Zn2Mo3O8 [P63mc], no spin; HSE06 hybrid DFT; computed least direct gap: 2.99 eV; density: 6.38 g/cm³ [observed: Zn2Mo3O8 (P63mc): smallest direct gap 1.9 eV (single crystal, photoelectrochemical photocurrent spectrum)]
barium calcium gallium oxide BaCaGa₄O₈ [Imm2]; HSE06 hybrid DFT; computed least direct gap: 4.89 eV; computed band gap with spin-orbit coupling: 4.89 eV
WTi₃Sb₂O₁₂ [R3̄c]; HSE06 hybrid DFT; computed least direct gap: 4.06 eV; density: 4.76 g/cm³
lanthanum osmium iridium arsenide LaOs₃IrAs₁₂ [R3̄]; r2SCAN meta-GGA; computed least direct gap: 0.85 eV
SrSnSe2 [Fd-3m]; HSE06 hybrid DFT; computed least direct gap: 2.04 eV; computed band gap with spin-orbit coupling: 1.99 eV
thulium lutetium chloride TmLuCl₆ [C2]; HSE06 hybrid DFT (remark: 4f levels left out); computed least direct gap: 6.48 eV
ScRbTeSe [R3m]; HSE06 hybrid DFT; computed least direct gap: 2.39 eV; computed band gap with spin-orbit coupling: 1.39 eV
mercury cadmium aluminum telluride HgCdAl₄Te₈ [C2]; HSE06 hybrid DFT; computed least direct gap: 2.09 eV
TiPb₂O₂F₄ [Aea2]; HSE06 hybrid DFT; computed least direct gap: 4.23 eV; computed band gap with spin-orbit coupling: 4.09 eV
barium gold indium sulfide BaAuInS₃ [Cmcm]; HSE06 hybrid DFT; computed least direct gap: 1.89 eV; computed band gap with spin-orbit coupling: 1.61 eV
Ga2Al4O8(O2) [Pnnm]; HSE06 hybrid DFT; computed least direct gap: 5.70 eV; computed band gap with spin-orbit coupling: 5.67 eV
titanium vanadium molybdenum oxide TiV₂MoO₁₀ [Pc]; HSE06 hybrid DFT; computed least direct gap: 3.44 eV
La₈Li₂Si₆O₂₅ [P3]; HSE06 hybrid DFT; computed least direct gap: 5.52 eV; computed band gap with spin-orbit coupling: 5.45 eV
BeTe [P63mc]; HSE06 hybrid DFT; computed least direct gap: 3.70 eV [observed: BeTe (F-43m): smallest direct gap 4.1 eV (298 K)]
HfSr₂GeO₆ [I4/m]; HSE06 hybrid DFT; computed least direct gap: 6.45 eV; computed band gap with spin-orbit coupling: 6.39 eV
Mg₃AsN [P6₃/mmc]; HSE06 hybrid DFT; computed least direct gap: 1.92 eV; computed band gap with spin-orbit coupling: 1.84 eV
barite (BaSO₄); HSE06 hybrid DFT; computed least direct gap: 8.18 eV
GaVI2Br [Pnma]; HSE06 hybrid DFT; computed least direct gap: 2.98 eV
SbAsO₄ [P2₁/c]; HSE06 hybrid DFT; computed least direct gap: 4.60 eV; density: 5.02 g/cm³
TaAlSrBaO₆ [F4̄3m]; HSE06 hybrid DFT; computed least direct gap: 5.20 eV; computed band gap with spin-orbit coupling: 5.10 eV
rock-salt CaTe [Fm-3m]; HSE06 hybrid DFT; computed least direct gap: 3.53 eV; computed band gap with spin-orbit coupling: 2.03 eV; density: 4.29 g/cm³; energy above competing phases: -953 meV/atom [observed: optical gap 4.1 eV, density 4.33 g/cm³ (B1)]
rubidium copper silicide Rb₃CuSi₄ [Pmmn]; HSE06 hybrid DFT; computed least direct gap: 1.76 eV; computed band gap with spin-orbit coupling: 1.62 eV
Tm2SnS4 [Fd-3m]; HSE06 hybrid DFT (remark: 4f levels left out); computed least direct gap: 2.04 eV
bismuth iron chloride BiFeCl₄ [P4/nnc]; r2SCANh; computed least direct gap: 2.53 eV; computed band gap with spin-orbit coupling: 2.26 eV; density: 3.87 g/cm³; energy above competing phases: 38 meV/atom
cesium tantalum tungsten nitride CsTaWN₄ [I4̄]; HSE06 hybrid DFT; computed least direct gap: 2.36 eV
GeSi₃C₄ [P6₃mc]; HSE06 hybrid DFT; computed least direct gap: 3.25 eV; computed band gap with spin-orbit coupling: 3.20 eV
nickel chromium oxide NiCrO₂ [P2₁/m]; r2SCAN meta-GGA; computed least direct gap: 0.24 eV
Ac₃SbTe₃ [P2₁3]; HSE06 hybrid DFT; computed least direct gap: 1.37 eV
Ag2CdSnSe4 [I-4]; HSE06 hybrid DFT; computed least direct gap: 0.88 eV; computed band gap with spin-orbit coupling: 0.81 eV
titanite-type AlCaSiO₄F; HSE06 hybrid DFT; computed least direct gap: 7.28 eV
CuSr₂TeF₃ [P4/nmm]; HSE06 hybrid DFT; computed least direct gap: 2.76 eV
WS3 [Amm2]; HSE06 hybrid DFT; computed least direct gap: 1.98 eV; computed band gap with spin-orbit coupling: 1.44 eV